Computed values

Q: What does r²SCAN give for GeSi8C (R3m) (uniaxial strain ε = -4.5% along [11-20])?
A: The average transverse strain is 1.029 %.

Q: What does DFT-LDA give for demicheleite-(Br) (bismuth sulfobromide)?
A: The computed E_gap is 1.80 eV.
In experiments on BiSBr (Pnma), the band gap is 1.95 eV (experimental value quoted from Springer Materials).

Q: What does PET-OMat-S (machine-learned potential) give for Sc2SSe2 (Immm)?
A: The Hill-averaged shear modulus G_H is 32.41 GPa, the polycrystalline Young's modulus (Hill) is 80.95 GPa, the Poisson's ratio (Hill) is 0.249, the aggregate compressional wave velocity V_P is 4.951 km/s, the polycrystalline transverse sound velocity is 2.863 km/s and the Debye temperature from elastic constants is 330.3 K.

Task: estimate the PET-OMat-S (machine-learned potential) result for CuCoAs (F-43m).
Answer: formation energy 0.07 eV per atom

Q: What does PBEsol+SOC give for TiMn2P2 (I4/mmm)?
A: The computed E_gap is 0.00 eV.

Task: estimate the rSCAN result for NiAl2 (C2/m) (+1.5% biaxial strain in the (100) plane, other dimensions held).
Answer: near-Fermi-level density of states (DOS, window half-width ≈ 0.2 eV) 0.379 states/eV per atom

Task: estimate the r²SCAN result for Ti2SrEuO6 (I-42m).
Answer: largest local spin magnetic moment μ_spin 6.384 μ_B

Task: estimate the r²SCAN result for Ag4Lu (I4/m).
Answer: near-Fermi-level density of states (DOS, window half-width ≈ 0.2 eV) 0.308 states/eV per atom, Hill-averaged shear modulus G_H 33.83 GPa, polycrystalline Young's modulus (Hill) 91.00 GPa, C11 128.6 GPa, C12 75.51 GPa and C13 88.74 GPa

Q: What does GW (G₀W₀@r²SCAN) give for Mo3S5Se (R3)?
A: The computed E_gap is 0.90 eV.

Task: estimate the GGA-PBEsol result for In2GeS (Pmn21) (at 1.5 GPa).
Answer: average volume per atom 26.7 A^3/atom

Task: estimate the r²SCAN result for Cu4Ni3Rh (I4/mmm) (at 10 GPa).
Answer: total magnetic moment per atom 0.25 μB/atom

Q: What does GGA-PBEsol give for RuBa2LiO6 (I4/mmm) (using the LiSr2RuO6 cell parameters)?
A: The near-Fermi-level density of states (DOS, window half-width ≈ 0.2 eV) is 0.477 states/eV per atom, the Hill-averaged shear modulus G_H is 68.18 GPa, the polycrystalline Young's modulus (Hill) is 177.0 GPa, the Poisson's ratio (Hill) is 0.298, the aggregate compressional wave velocity V_P is 5.897 km/s and the polycrystalline transverse sound velocity is 3.164 km/s.

Task: estimate the PET-MAD-S 1.6 (machine-learned potential) result for AgInSc2Se4 (P2/m).
Answer: average volume per atom 23.6 A^3/atom

Task: estimate the GGA-PBEsol result for CrMn2GeS6 (R3) (uniaxial strain ε = +4.5% along [0001]).
Answer: average transverse strain -1.272 %

Task: estimate the HSE result for RhNaCs2F6 (Fm-3m).
Answer: computed minimum direct band gap 4.441 eV and median energy of optical transitions 14.86 eV

Task: estimate the GGA-PBEsol result for Al2Au3PdCa2 (P3m1).
Answer: formation energy -0.70 eV per atom

Q: What does HSE give for Ir3Ge (Pm-3m) (remark: without LO-TO splitting)?
A: The highest optical phonon frequency at Γ is 192 1/cm.

Task: estimate the GGA-PBEsol result for Sn4CoPd2 (C2/m).
Answer: computed E_gap 0.00 eV

Task: estimate the r²SCAN result for Ni5Ba6O15 (R32) (+1% biaxial strain parallel to (10-10)).
Answer: c 12.86 angstrom, density 6.143 g/cm³, average distance from each atom to its closest neighbor 2.043 angstrom, smallest first-neighbour distance of nickel 1.838 angstrom, longest Ni–neighbour distance in the first coordination sphere 2.165 angstrom and strain along the (10-10) plane normal -0.767 %
In experiments on unstrained Ni5Ba6O15 (R32), a = 9.889, c = 12.867 Å (single crystal, single-crystal X-ray diffraction).

Q: What does GLLB-SC give for ordered Ga0.625Al0.375Se0.625S0.375 (P3m1) (at 1.5 GPa) (remark: doubtful)?
A: The electron effective mass is 0.63 m_0.

Task: estimate the PBEsol+SOC result for Zn2Hg2Pd (R-3m).
Answer: average volume per atom 16.5 A^3/atom

Q: What does GGA-PBEsol give for Ni2Mo2W (I4mm) (-2.4% [001] uniaxial strain, lateral dimensions fixed)?
A: The near-Fermi-level density of states (DOS, window half-width ≈ 0.2 eV) is 0.343 states/eV per atom, the strain energy per atom is 13.15 meV atom⁻¹ and the applied uniaxial stress (σ > 0 for tension) is -13.16 GPa.

Q: What does r²SCAN give for Cu5W (P-62m)?
A: The near-Fermi-level density of states (DOS, window half-width ≈ 0.2 eV) is 0.374 states/eV per atom.

Q: What does WC give for Rh2CrCd (P4/mmm)?
A: The computed E_gap is 0.00 eV.

Q: What does rMS-RPBEl give for SnZnSr (P-6m2)?
A: The computed E_gap is 0.00 eV.

Q: What does r²SCAN+D3(BJ) give for Pt2Se3 (R-3m) (-2% biaxial strain parallel to (0001))?
A: The unit-cell edge length a is 3.664 angstrom, the c is 51.51 angstrom, the density is 10.43 g/cm³, the average distance from each atom to its closest neighbor is 2.468 angstrom, the smallest first-neighbour distance of selenium is 2.422 angstrom and the longest Se–neighbour distance in the first coordination sphere is 2.502 angstrom.

Q: What does WC give for TaBe12 (I4/mmm)?
A: The near-Fermi-level density of states (DOS, window half-width ≈ 0.4 eV) is 0.192 states/eV per atom.

Task: estimate the SevenNet-0 (machine-learned potential) result for Al3AuNi2Y3 (P-62m).
Answer: formation energy -0.66 eV per atom

Q: What does EAM (force field) give for A15 AuTa3 (Pm-3n) (uniaxial strain ε = +2.4% along [110])?
A: The strain energy per atom is 3.923 meV atom⁻¹ and the applied uniaxial stress (σ > 0 for tension) is 2.830 GPa.

Q: What does DFT-LDA give for cubic Mn3B7O13Br boracite (parallel spins)?
A: The computed E_gap is 1.11 eV.

Task: estimate the r²SCAN+D3(BJ) result for La2GeCl2 (R-3m) (+1.6% biaxial strain in the (0001) plane).
Answer: computed minimum direct band gap 0.821 eV

Task: estimate the MACE-MPA-0 (machine-learned potential) result for Ir7CoMn4 (C2) (remark: not the ground state).
Answer: Hill-averaged shear modulus G_H 140.4 GPa, polycrystalline Young's modulus (Hill) 351.0 GPa, Poisson's ratio (Hill) 0.250, aggregate compressional wave velocity V_P 5.025 km/s, polycrystalline transverse sound velocity 2.902 km/s and Debye temperature from elastic constants 403.0 K